Computed values

Formula & Symmetry & Functional & Result & lab value \\
\hline
hexagonal InAuZr & P-6m2, No. 187 & r2SCAN & mass per unit volume 10.96 g/cc; average nearest-neighbor distance 2.856 angstrom & - \\
monoclinic GeIBr & C2/m, No. 12 & r²SCAN+rVV10 & mass per unit volume 4.711 g/cc; average nearest-neighbor distance 2.761 angstrom; unit-cell edge length a 13.70 angstrom; b-axis length 4.129 angstrom; length of lattice vector c 7.121 angstrom; β (conventional cell) 102.1 degrees & - \\
triclinic ordered Zr₀.₅Ti₀.₅Se₂ & P-1, No. 2 & PBEsol & mass per unit volume 5.950 g/cc; average nearest-neighbor distance 2.587 angstrom; unit-cell edge length a 6.464 angstrom; b-axis length 6.469 angstrom; length of lattice vector c 7.143 angstrom; average distance from Zr to its 7 nearest neighbors 2.733 angstrom & - \\
2H-gold & - & r2SCAN & mass per unit volume 18.62 g/cc; average nearest-neighbor distance 2.885 angstrom; unit-cell edge length a 2.885 angstrom; length of lattice vector c 4.872 angstrom; mean distance between the gold site and the 12 closest atoms 2.918 angstrom & a = 2.9, c = 4.88 Å (diffraction); Au (ccp, Fm-3m): density = 19.32 g/cm³ (293 K) \\
trigonal TiGe₃C₄ & P3m1, No. 156 & r2SCAN & mass per unit volume 5.303 g/cc; average nearest-neighbor distance 1.989 angstrom; unit-cell edge length a 3.252 angstrom; length of lattice vector c 10.73 angstrom; mean distance between the germanium site and the 4 closest atoms 1.988 angstrom & - \\
monoclinic titanium tritelluride & P2₁/m, No. 11 & r²SCAN+D3(BJ) & mass per unit volume 6.622 g/cc; average nearest-neighbor distance 2.815 angstrom; unit-cell edge length a 5.869 angstrom; b-axis length 3.732 angstrom; length of lattice vector c 9.961 angstrom; β (conventional cell) 98.12 degrees & - \\
orthorhombic Al₃GaAs₃P & Pmm2, No. 25 & r2SCAN & mass per unit volume 3.793 g/cc; average nearest-neighbor distance 2.429 angstrom; unit-cell edge length a 3.981 angstrom; b-axis length 3.981 angstrom; length of lattice vector c 11.23 angstrom; mean distance between the phosphorus site and the 4 closest atoms 2.397 angstrom & - \\
orthorhombic In₂TiY₂ & Immm, No. 71 & r2SCAN & mass per unit volume 5.761 g/cc; unit-cell edge length a 4.383 angstrom & - \\
ZnHgBi2As2 & Pm & PBEsol & mass per unit volume 9.620 g/cc; average nearest-neighbor distance 2.725 angstrom; unit-cell edge length a 5.098 angstrom; b-axis length 4.009 angstrom; length of lattice vector c 7.042 angstrom; β (conventional cell) 90.58 degrees & - \\
rhombohedral Bi₂Al₂Ca & R-3m, No. 166 & r2SCAN & mass per unit volume 5.591 g/cc; average nearest-neighbor distance 2.796 angstrom; unit-cell edge length a 4.433 angstrom; length of lattice vector c 26.81 angstrom; mean distance between the bismuth site and the 3 closest atoms 2.797 angstrom & - \\
monoclinic HgZn₅O₆ & C2/m, No. 12 & r2SCAN & mass per unit volume 8.190 g/cc; average nearest-neighbor distance 2.076 angstrom; unit-cell edge length a 5.401 angstrom; b-axis length 9.292 angstrom; length of lattice vector c 5.372 angstrom; β (conventional cell) 110.3 degrees & - \\
trigonal MoAl₂SrBa₂O₉ & P-3m1, No. 164 & r2SCAN & mass per unit volume 6.042 g/cc; average nearest-neighbor distance 2.071 angstrom; unit-cell edge length a 5.541 angstrom; length of lattice vector c 6.781 angstrom; average distance from Sr to its 12 nearest neighbors 2.763 angstrom; average distance from Ba to its 12 nearest neighbors 2.774 angstrom & - \\
hexagonal lanthanum disilicide & P6/mmm, No. 191 & r2SCAN & mass per unit volume 4.978 g/cc; average nearest-neighbor distance 2.669 angstrom; unit-cell edge length a 4.119 angstrom; length of lattice vector c 4.428 angstrom; mean distance between the lanthanum site and the 12 closest atoms 3.249 angstrom & LaSi2 (I41/amd): density = 5.1 g/cm³ \\
trigonal Co₄Cr₃Ge₂ & P-3m1, No. 164 & PBEsol & mass per unit volume 8.796 g/cc; average nearest-neighbor distance 2.422 angstrom; unit-cell edge length a 3.969 angstrom; length of lattice vector c 7.429 angstrom; mean distance between the chromium site and the 8 closest atoms 2.448 angstrom & - \\
orthorhombic ordered In₀.₇₅Al₀.₂₅As & Pmm2, No. 25 & HSE06 & mass per unit volume 5.170 g/cc; average nearest-neighbor distance 2.551 angstrom; unit-cell edge length a 4.240 angstrom; b-axis length 8.487 angstrom; length of lattice vector c 5.990 angstrom; average distance from As to its 4 nearest neighbors 2.598 angstrom & - \\
trigonal B₂Al₄N₅As & P3m1, No. 156 & r2SCAN & mass per unit volume 3.535 g/cc; average nearest-neighbor distance 1.781 angstrom; unit-cell edge length a 2.891 angstrom; length of lattice vector c 17.82 angstrom; mean first-shell distance ⟨R⟩ for the N site 1.789 angstrom & - \\
tetragonal InCu₂Au & P4/mmm, No. 123 & r2SCAN & mass per unit volume 11.84 g/cc; average nearest-neighbor distance 2.754 angstrom; unit-cell edge length a 4.076 angstrom; length of lattice vector c 3.704 angstrom; mean distance between the copper site and the 12 closest atoms 2.797 angstrom & - \\
cubic MgMn₄Nb & F-43m, No. 216 & r2SCAN & mass per unit volume 5.539 g/cc; average nearest-neighbor distance 2.736 angstrom; unit-cell edge length a 7.393 angstrom; mean distance between the magnesium site and the 16 closest atoms 3.103 angstrom & - \\
orthorhombic Cu₂Pt & Cmcm, No. 63 & r2SCAN & mass per unit volume 13.87 g/cc; average nearest-neighbor distance 2.571 angstrom; unit-cell edge length a 3.679 angstrom; b-axis length 11.08 angstrom; length of lattice vector c 3.786 angstrom; mean distance between the copper site and the 12 closest atoms 2.624 angstrom & - \\
tetragonal Mn₃Sr₂As₂O₂ & I-4m2, No. 119 & r2SCAN & mass per unit volume 5.442 g/cc; average nearest-neighbor distance 2.403 angstrom; unit-cell edge length a 4.116 angstrom; length of lattice vector c 18.80 angstrom; mean distance between the strontium site and the 4 closest atoms 2.628 angstrom & - \\
YSc2Au3 & P4/mmm & r2SCAN & mass per unit volume 10.38 g/cc; average nearest-neighbor distance 2.942 angstrom; unit-cell edge length a 3.456 angstrom; length of lattice vector c 10.31 angstrom; mean first-shell distance ⟨R⟩ for the Au site 3.151 angstrom & - \\
monoclinic SnSrTe₂ & Cm, No. 8 & HSE06 & mass per unit volume 5.342 g/cc; average nearest-neighbor distance 3.073 angstrom; unit-cell edge length a 6.611 angstrom; b-axis length 6.547 angstrom; length of lattice vector c 6.629 angstrom; β (conventional cell) 90.60 degrees & - \\
rhombohedral Ca₄N₂HCl & R-3m, No. 166 & r2SCAN & mass per unit volume 2.675 g/cc; average nearest-neighbor distance 2.514 angstrom; unit-cell edge length a 3.605 angstrom; length of lattice vector c 37.19 angstrom; mean first-shell distance ⟨R⟩ for the Ca site 2.500 angstrom & - \\
Li3SbS3Te & R3m & r2SCAN & mass per unit volume 2.495 g/cc; average nearest-neighbor distance 2.435 angstrom; unit-cell edge length a 9.214 angstrom; length of lattice vector c 9.950 angstrom; mean distance between the antimony site and the 3 closest atoms 2.351 angstrom & - \\